First-principles data

compound & space group & case & theory & remark & result & measured \\
\hline
RuCo₂NiSi₈ & #12 & ε_biax = +1% in the (010) plane & DFT (PBE) & - & total energy per atom referenced to zero strain 1.865 meV per atom; avg. in-plane stress (+ = tension) 2.076 GPa & - \\
hexagonal diamond elemental silicon & #194 & - & r2SCAN+rVV10 & - & V/N 20 Å3/atom & Si (Fd-3m): volume = 20.02 Å³/atom (298 K, diffraction) \\
MnZnTe2 & R-3m & +2.4% uniaxial strain along [0001], other dimensions held & DFT (PBEsol) & - & DOS within ~0.2 eV of E_F 0.513 states/eV per atom; mean Fermi velocity ⟨v_F⟩ 4.902 10⁵ m/s; spin polarization around the Fermi energy 0.55 %; maximum local spin moment 3.625 Bohr magnetons; total energy per atom referenced to zero strain 3.960 meV per atom; longitudinal stress in uniaxial tension (+) or compression (−) 2.341 GPa & - \\
CdZn₂S₂Se & #156 & ε_biax = -1.2% in the (0001) plane & HSE06@PBE & - & calculated band-gap energy 1.6 eV & - \\
Ni₃Cd₂Si₃As₆ & #217 & - & DFT (PBE) & - & V/N 19 Å3/atom & - \\
ordered Ta₀.₂₅Nb₀.₇₅C & #12 & - & r2SCAN meta-GGA & - & unit-cell parameter a 10.50 angstrom; lattice parameter b 3.166 angstrom; cell parameter along the c axis 5.485 angstrom; calculated density 9.388 g/cm^3; average nearest-neighbor distance 2.232 angstrom; lattice parameter β (conventional cell) 100.0 degrees & - \\
TiNb₃Ru₄ & #123 & -3.6% (001) biaxial strain, out-of-plane dimension fixed & SevenNet-0 (machine-learned potential) & - & total energy per atom referenced to zero strain 63.36 meV per atom; avg. in-plane stress (+ = tension) -19.01 GPa & - \\
Ta₂NbP₃ & #26 & - & DFT (PBE) & - & calculated band-gap energy 0.0 eV & - \\
TiTaWCo₉ & #99 & - & MACE-MPA-0 (machine-learned potential) & - & G_VRH 119.3 GPa; VRH-averaged elastic modulus E 303.9 GPa; elastic modulus C11 338.9 GPa; elastic modulus C12 168.8 GPa; elastic modulus C13 168.4 GPa; elastic modulus C33 327.6 GPa & - \\
ordered GaP₀.₆₂₅As₀.₃₇₅ & #6 & - & HSE06@PBE & - & calculated band-gap energy 1.6 eV & - \\
SbBN₂ & #35 & fixed AlBN₂ cell & rev-vdW-DF2 & - & average nearest-neighbor distance 1.502 angstrom; mean distance between the antimony site and the 3 closest atoms 1.902 angstrom & - \\
ZrNbSi₄ & #22 & - & DFT (PBEsol) & - & DOS within ~0.2 eV of E_F 0.229 states/eV per atom & - \\
Al2Ga2SiO8 & C2/m & - & DFT (PBE) & - & CBM effective mass 0.36 m_0 & - \\
AgCu₂Br₃ & #63 & - & r2SCAN meta-GGA & - & E_f -0.4 eV/atom & - \\
L10 TiGa & - & uniaxially strained by +2.4% along [001] & DFT (PBEsol) & - & lowest Γ-point phonon frequency excluding acoustic modes (imaginary reported as negative) 191.7 cm^-1 & - \\
Mg2AlTaO6 & P4/mmm & - & MACE-MPA-0+D3(BJ) (machine-learned potential) & - & lowest Γ-point phonon frequency excluding acoustic modes (imaginary reported as negative) -184.7 cm^-1 & - \\
ordered Hf₀.₂₅Zr₀.₇₅S₂ & #65 & - & MACE-MPA-0 (machine-learned potential) & doubtful: it relaxed to a cell whose proportions differ from the given one's by over 8% & E_f -1.3 eV/atom & - \\
Pb₂TiZrO₆ & #107 & - & DFT (PBE) & - & E_f -2.4 eV/atom & - \\
epsilon-tungsten semicarbide & - & ε_biax = -1.5% in the (0001) plane & PET-OMAD-S (machine-learned potential) & - & total energy per atom referenced to zero strain 5.647 meV per atom; avg. in-plane stress (+ = tension) -4.870 GPa & - \\
CdHgSSe & #160 & - & revPBE+D3(BJ) & - & V/N 27 Å3/atom & - \\
ZrNi₄As₂ & #136 & ε_biax = +2% in the (001) plane & DFT (PBEsol) & - & DOS within ~0.4 eV of E_F 0.751 states/eV per atom; total energy per atom referenced to zero strain 7.625 meV per atom; avg. in-plane stress (+ = tension) 4.625 GPa & - \\
MnPTe₃ & #12 & ε_biax = -3% in the (001) plane & rev-vdW-DF2 & - & DOS within ~0.2 eV of E_F 0.469 states/eV per atom; maximum local spin moment 2.285 Bohr magnetons; total energy per atom referenced to zero strain 11.39 meV per atom; avg. in-plane stress (+ = tension) -2.393 GPa & - \\
PdNiSi₂ & #11 & - & WC & doubtful: it includes the strain energy of another functional's geometry & E_f -0.6 eV/atom & - \\
Sc2InGaO6 & Cm & - & MACE-MPA-0 (machine-learned potential) & - & V/N 12 Å3/atom & - \\
ordered Sc₀.₅In₀.₅N & #31 & uniaxially strained by +2.4% along [001] & r2SCAN meta-GGA & - & total energy per atom referenced to zero strain 2.186 meV per atom; longitudinal stress in uniaxial tension (+) or compression (−) 2.051 GPa & - \\
TiGeO₄ & #65 & ε_biax = +1% in the (100) plane & DFT (PBE) & doubtful & total (electronic + ionic) dielectric constant 169 & - \\
In2TeS & Fmmm & - & PET-MAD-S 1.6 (machine-learned potential) & without LO-TO splitting & highest-frequency Γ mode without LO–TO splitting 309 cm^-1 & - \\
PbSiAs₂ & #160 & ε_biax = +0.75% in the (0001) plane & PBE+D3(BJ) & - & V/N 29 Å3/atom & - \\
ScAlO3 & R32 & R32 order with 75% unlike pairs & DFT (PBEsol) & - & V/N 10 Å3/atom & ScAlO3 (Pnma): volume = 9.30 Å³/atom (diffraction) \\
VNCl & #65 & at 6 GPa & DFT (PBE) & - & V/N 13 Å3/atom & - \\
WC-type niobium mononitride & - & - & WC & - & DOS within ~0.2 eV of E_F 0.125 states/eV per atom & - \\
tetratantalum hafnium pentacarbide & #166 & - & PET-OMAD-S (machine-learned potential) & - & lowest Γ-point phonon frequency excluding acoustic modes (imaginary reported as negative) 77.90 cm^-1 & - \\